Calculated properties

Q: What does PBE+D3(BJ) give for rhombohedral ordered InTe0.5Se0.5 [No. 160] (remark: without LO-TO splitting)?
A: The highest zone-center phonon is 209 cm⁻¹.

Task: estimate the PBE result for tetragonal NaBiZr2O6 [No. 123].
Answer: formation energy -2.43 eV per atom

Q: What does PBEsol give for tetragonal Cs2SnPbCl6 [No. 123] (pressure: 8 GPa)?
A: The lattice constant a is 5.206 Å, the lattice constant c is 10.40 Å, the density is 4.738 g/cm³, the mean distance to the nearest neighbour is 2.804 Å and the mean distance from the Pb site to its 6 nearest neighbours is 2.614 Å.

Q: What does PBEsol give for tetragonal perovskite strontium stannate?
A: The volume is 13.3 Å³ per atom.
In the lab, SrSnO3 (Pnma) shows a volume of 13.13 Å³/atom (diffraction).

Q: What does PW91 give for a 2D sheet of ordered GeS0.5Se0.5?
A: The electron effective mass is 0.28 electron masses.

Q: What does PBE+D3 give for CaSn2ZnO4 [I4mm]?
A: The hole mass (harmonic mean over directions) is 1.658 m_e.

Q: What does PBE give for tetragonal NbAs2 (niobium diarsenide) [No. 139] (in the unit cell of NbSi2) (remark: without LO-TO splitting)?
A: The highest zone-center phonon is 258 cm⁻¹.
In the lab, unstrained NbAs2 (monoclinic, C2/m) shows a highest zone-centre phonon of 300 cm⁻¹ (single crystal, 10 K, polarized Raman scattering).

Task: estimate the revTPSS result for 4H-silicon carbide (initial symmetry P63mc, configuration 1).
Answer: formation energy -0.37 eV per atom
In the lab, it shows a formation enthalpy of -66.6 kJ/mol (4H).

Q: What does WC give for cubic AuZn3 [No. 221]?
A: The density of states within about 0.2 eV of the Fermi level is 0.247 states/eV per atom.

Q: What does Vashishta (force field) give for zinc-blende indium(III) phosphide (uniaxial [111] strain of -1%)?
A: The volume is 25.2 Å³ per atom.
In experiments on unstrained InP (F-43m), the volume is 25.03 Å³/atom (diffraction).

Q: What does r2SCAN give for rhombohedral AlGaMgS4 [No. 160]?
A: The volume is 20.4 Å³ per atom.

Task: estimate the PBEsol result for rhombohedral ScInO3 [No. 161] ((10-10) plane strained biaxially by -0.5%).
Answer: lattice constant c 14.34 Å, density 5.713 g/cm³, mean distance to the nearest neighbour 2.067 Å, shortest distance from In to its first shell of neighbours 2.119 Å, longest distance from In to its first shell of neighbours 2.273 Å and strain normal to the (10-10) plane 0.473 %

Task: estimate the r2SCAN result for a 2D sheet of MnSb2F12 (+1.5% in-plane uniaxial strain perpendicular to the shortest lattice vector, other dimensions fixed).
Answer: magnetic moment 0.33 μB per atom

Q: What does PBEsol give for trigonal Lu2NAs [No. 156]?
A: The density is 8.183 g/cm³, the mean distance to the nearest neighbour is 2.321 Å, the lattice constant a is 3.926 Å, the lattice constant c is 6.672 Å and the mean distance from the Lu site to its first shell of neighbours is 2.292 Å.

Q: What does PBE give for monoclinic SnCuO2 [No. 6]?
A: The volume is 13.7 Å³ per atom.

Task: estimate the LDA result for Ga3AlN2P2 [Cm] (-1.6% uniaxial strain along [010]).
Answer: volume 14.9 Å³ per atom